DFT results

When unstrained YSe (Fm-3m) is measured, the band gap is 0 eV (a metal, no gap).
Q: What does r2SCAN+SOC give for rocksalt YSe (-1.2% (001) biaxial strain)?
A: The calculated VBM–CBM gap is 0.00 eV.

As measured, TiFe2 (P63/mmc) has a = 4.786, c = 7.81 Å (MgZn2 type, 69.5 at% Fe).
Task: estimate the GGA-PBEsol result for C14 Laves phase TiFe2 (space group P63/mmc, #194).
Answer: cell parameter a 4.635 Å, unit-cell edge length c 7.627 Å, crystallographic density D_x 7.470 g/cm3, mean nearest-neighbour distance 2.425 Å, shortest Ti–neighbor distance in the first coordination shell 2.713 Å and largest Ti–ligand distance in the first coordination shell 2.854 Å

Task: estimate the GGA-PBEsol result for a sheet of CdMnCl4 (+3.6% biaxial strain in its plane).
Answer: mean nearest-neighbour distance 2.564 Å, distance between the outermost atomic planes 2.693 Å, shortest Mn–neighbor distance in the first coordination shell 2.543 Å and largest Mn–ligand distance in the first coordination shell 2.560 Å

Experimentally, YCrO3 (Pnma) has an ordered moment of 2.96 μB (for Cr, 4.2 K).
Task: estimate the PBE+U result for YCrO3 (space group R-3c, #167).
Answer: largest local spin magnetic moment μ_spin 2.926 Bohr magnetons

Q: What does LDA give for HgFeAl4Se8 (space group F-43m)?
A: The net magnetic moment μ is 0.29 μB per atom.

Task: estimate the GGA-PBE result for BAlAs2 (space group P3m1, #156).
Answer: E_f 0.00 eV/atom

Q: What does SevenNet-0 (machine-learned potential) give for V2SSeTe2 (space group Cm, #8) (remark: doubtful: it includes the strain energy of another functional's geometry)?
A: The E_f is -0.55 eV/atom.

In the lab, unstrained HgI2 (P42/nmc) shows a volume of 39.46 Å³/atom (diffraction).
Task: estimate the PBE+D3(BJ) result for alpha-HgI2 (-1.2% (001) biaxial strain).
Answer: cell volume per atom 39.7 A^3/atom

Task: estimate the GGA-PBE result for half-Heusler MgCuSn.
Answer: E_f -0.18 eV/atom

Task: estimate the GLLB-SC result for Cd2SeTe (space group R3m).
Answer: calculated VBM–CBM gap 0.71 eV

Q: What does LDA give for Ba2ZrTiO6 (space group P4/mmm, #123)?
A: The effective mass of electrons is 0.56 m_0.

Task: estimate the HSE06@PBE result for a 2D sheet of AlNbAs2Br2 (biaxially strained in plane by +0.8%) (remark: doubtful).
Answer: valence band maximum below the vacuum level 5.64 eV

Q: What does LAK give for HfNb2O6 (space group C222, #21) (remark: doubtful: it includes the strain energy of another functional's geometry)?
A: The E_f is -2.86 eV/atom.

Q: What does LDA give for In2Sb2SeTe5 (space group Cm, #8)?
A: The calculated VBM–CBM gap is 0.00 eV.

Task: estimate the r²SCAN result for MnGa2PbO6 (space group R-3, #148) (pressure: 3 GPa).
Answer: largest local spin magnetic moment μ_spin 2.840 Bohr magnetons

Q: What does GGA-PBE give for IrCu (space group P-6m2) (remark: without LO-TO splitting)?
A: The highest optical phonon frequency at Γ is 232 cm-1.